Simulation summary

## monoclinic BeNa2F4 (P21/c)
r2SCAN results
static dielectric constant: 4

## monoclinic NaI2O4F3 (C2/m)
r2SCAN results
static dielectric constant: 18

## orthorhombic ZrGeO4 (Cmmm)
r2SCAN results
static dielectric constant: 23

## TlBiS2 (R-3m)
r2SCAN+rVV10 results
static dielectric constant: 85

## monoclinic RbN3 (C2/m)
r2SCAN results
static dielectric constant: 6

## tetragonal SnZnNa2S4
r2SCAN+rVV10 results
static dielectric constant: 8

## hexagonal LiF (P63/mmc)
r2SCAN results
static dielectric constant: 6
lab value: LiF (Fm-3m): static permittivity 8.9

## orthorhombic AlNaF4 (Cmcm)
r2SCAN results
static dielectric constant: 6

## orthorhombic BiSeBr (Pnma)
r2SCAN+rVV10 results
static dielectric constant: 33

## tetragonal La3O4Br (P4/mmm)
r2SCAN results
static dielectric constant: 27

## CdCl (C2/m)
r2SCAN+rVV10 results
static dielectric constant: 11

## monoclinic GaAlO3 (C2/m)
r2SCAN results
static dielectric constant: 10